| formula | space group | system | functional | remark | result | expt. |
|---|---|---|---|---|---|---|
| InBP2 | P-4m2 | - | r2SCAN | - | calculated widest gap in the density of states around E$_{F}$ 0.338 eV; calculated gap between the highest occupied and lowest unoccupied levels 0.338 eV | - |
| In$_{2}$Ga$_{2}$SSe$_{3}$ | P3m1, No. 156 | - | PBE+D3(BJ) | - | calculated widest gap in the density of states around E$_{F}$ 0.509 eV; calculated gap between the highest occupied and lowest unoccupied levels 0.509 eV | - |
| rock-salt AgBr | Fm-3m | neutral Br vacancy, 32-atom cell | PBE | - | calculated widest gap in the density of states around E$_{F}$ 0.503 eV; calculated gap between the highest occupied and lowest unoccupied levels 0.000 eV | undoped AgBr (Fm-3m): band gap = 2.5 eV (powder, UV-vis diffuse reflectance) |
| InGaAl₂Se₆ | P1 | - | HSE06 | - | calculated widest gap in the density of states around E$_{F}$ 1.800 eV; calculated gap between the highest occupied and lowest unoccupied levels 1.800 eV | - |
| cubic perovskite barium tin oxide | - | K incorporated on the Ba sublattice (KBa), dopant: K, 25% | PBEsol0 | doubtful | calculated widest gap in the density of states around E$_{F}$ 1.973 eV; net spin magnetization integrated over the cell 0.250 Bohr magnetons; largest atomic spin magnetic moment 0.021 Bohr magnetons | undoped BaSnO3 (perovskite, Pm-3m): band gap = 3.1 eV |
| ZrSnHf$_{2}$Si$_{4}$O$_{16}$ | Immm, No. 71 | neutral O vacancy defect (VO) (site 2 of 5), 24-site supercell | HSE06+D3(BJ)-ATM | - | calculated widest gap in the density of states around E$_{F}$ 2.283 eV; calculated gap between the highest occupied and lowest unoccupied levels 1.764 eV | - |
| o-hafnia | Pca2$_{1}$, No. 29 | - | PBE | - | calculated widest gap in the density of states around E$_{F}$ 4.366 eV; calculated gap between the highest occupied and lowest unoccupied levels 4.366 eV | HfO2 (phase not stated): band gap = 5.8 eV |
| β-silicon carbide | - | neutral Si vacancy defect (VSi), 32-site supercell | r2SCAN | - | calculated widest gap in the density of states around E$_{F}$ 0.736 eV; calculated gap between the highest occupied and lowest unoccupied levels 0.000 eV | undoped SiC (3C, F-43m): band gap = 2.39 eV |
| monoclinic LaTaO4 | P21/c | neutral O vacancy (site 1 of 4), 24-atom cell | HSE06@PBE | - | calculated widest gap in the density of states around E$_{F}$ 3.879 eV; calculated gap between the highest occupied and lowest unoccupied levels 1.372 eV | - |
| thenardite (sodium sulphate) | Fddd, No. 70 | Cl incorporated on the O sublattice (ClO), 1 of 16 replaced | r²SCAN+rVV10 | - | calculated widest gap in the density of states around E$_{F}$ 2.889 eV; calculated gap between the highest occupied and lowest unoccupied levels 1.565 eV | - |
| Bi2SO5 | Aem2 | neutral O interstitial, 32-atom cell | vdW-DF-cx | - | calculated widest gap in the density of states around E$_{F}$ 1.784 eV; calculated gap between the highest occupied and lowest unoccupied levels 1.784 eV | - |
| CuAu-ordered Ga$_{0.5}$Al$_{0.5}$N | - | neutral O interstitial (O$_{i}$), 32-site supercell | HSE06@PBE | - | calculated widest gap in the density of states around E$_{F}$ 3.677 eV; calculated gap between the highest occupied and lowest unoccupied levels 3.677 eV | - |
| ordered In$_{0.5}$Ga$_{0.5}$S | P$\bar{6}$m2, No. 187 | Mg incorporated on the In sublattice (MgIn), 1 of 8 replaced | PBE0 | - | calculated widest gap in the density of states around E$_{F}$ 1.541 eV; calculated gap between the highest occupied and lowest unoccupied levels 0.000 eV | - |
| InAl$_{3}$AsPSb$_{2}$ | Pmm2, No. 25 | Te incorporated on the As sublattice (TeAs), 1 of 4 replaced | mBJ | - | calculated widest gap in the density of states around E$_{F}$ 1.129 eV; calculated gap between the highest occupied and lowest unoccupied levels 0.000 eV | - |
| YBi2O4Cl | P4/mmm | I substituting for Cl, 1 in 4 | rVV10 | - | calculated widest gap in the density of states around E$_{F}$ 1.274 eV; calculated gap between the highest occupied and lowest unoccupied levels 1.274 eV | undoped YBi2O4Cl (P4/mmm): band gap = 2.5 eV (powder, diffuse reflectance) |
| InGaAl2N4 | Cm | neutral Ga interstitial, 32-atom cell | optB88-vdW | doubtful: the moment doesn't fit the electron count, so bands are partly filled on this k-mesh | calculated widest gap in the density of states around E$_{F}$ 1.230 eV; calculated gap between the highest occupied and lowest unoccupied levels 0.000 eV | - |